Computed values

## cubic K2SiF6 [Fm-3m]
GGA-PBEsol results
direction-averaged optical dielectric constant: 1.917
n_avg (long-wavelength limit, mean over directions): 1.385
birefringence n∥ − n⊥ relative to the optic axis: 0.000
measured: refractive index = 1.34 (at 589 nm)

## InGaPAs [Pmm2]
HISS results
computed band-gap energy: 1.49 eV

## La₂Rh₄NiAs₃ [No. 21], Au_Rh (site 2 of 3), 1 out of 12
SevenNet-0 (machine-learned potential) results
remark: doubtful: it relaxed to a cell whose proportions differ from the given one's by over 8%
substitution energy E_sub: 1.02 eV

## LaScSe₂ [No. 166], (112̄0) surface, t_film = 11.9 Å
LDA results
remark: doubtful: it includes the strain energy of another functional's geometry
γ_surf: 1.02 J m⁻²